Computed values

Task: estimate the GGA-PBEsol result for Mg2LaNbO6 (R3).
Answer: volume 12 Å³ per atom

Q: What does r²SCAN give for In5PAs4 (I-4m2)?
A: The energy of formation is -0.4 eV per atom.

Task: estimate the optPBE-vdW result for ScPtNiZn (F222).
Answer: density of states within about 0.4 eV of the Fermi level 0.472 states/eV per atom

Q: What does MACE-MPA-0 (machine-learned potential) give for BaMg3La2 (P4/mmm)?
A: The elastic constant C44 is 26.34 GPa, the Poisson's ratio (Hill average) is 0.247, the longitudinal speed of sound in a polycrystal is 3.674 km/s, the transverse speed of sound in a polycrystal is 2.130 km/s and the elastic Debye temperature is 217.3 K.

Q: What does r2SCAN+D3(BJ) give for Ba3Ca3Sr2Ta4O18 (P-6)?
A: The highest zone-centre vibration of the computed cell is 841.0 cm⁻¹.

Task: estimate the r²SCAN result for Al4P3As (R3m).
Answer: energy of formation -0.7 eV per atom

Q: What does GGA-PBEsol give for BaSn3Pd (I4mm)?
A: The resistivity at 300 K is 19 μΩ cm.

Q: What does PET-OMat-S (machine-learned potential) give for HgHfCl6 (R-3) (+4.5% uniaxial strain along [0001], other dimensions held)?
A: The energy relative to the unstrained cell is 6.437 meV/atom and the uniaxial stress, positive in tension is 1.643 GPa.

Task: estimate the optPBE-vdW result for MnPd2Pb (Fm-3m).
Answer: volume 18 Å³ per atom

Task: estimate the GGA-PBEsol result for HfAu3S4 (P-43m).
Answer: density of states within about 0.2 eV of the Fermi level 0.864 states/eV per atom, shear modulus (Hill average) 14.19 GPa, Young's modulus (Hill average) 36.87 GPa, elastic constant C11 67.00 GPa, elastic constant C12 12.40 GPa and elastic constant C44 8.86 GPa

Q: What does PET-OMAD-S+D3(BJ) (machine-learned potential) give for MoCl6 (P-31m) (at 1 GPa)?
A: The volume is 21 Å³ per atom.

Task: estimate the HSE result for C54 titanium disilicide (Fddd) (+1.6% biaxial strain in the (100) plane, other dimensions held).
Answer: computed band gap 0.0 eV
In the lab, unstrained TiSi2 (Fddd) shows a band gap of 0 eV (a metal, no gap).

Q: What does GGA-PBEsol give for Na2LiAs (P63/mmc)?
A: The volume is 21 Å³ per atom.

Task: estimate the r2SCAN+D3(BJ) result for TiVMoSnS8 (P2/m).
Answer: computed band gap 0.0 eV

Q: What does r²SCAN give for Pb2GeSi7 (Imm2)?
A: The energy of formation is 0.2 eV per atom.

Q: What does optB88-vdW give for CuAuCdGeTe4 (I-4)?
A: The computed band gap is 0.0 eV.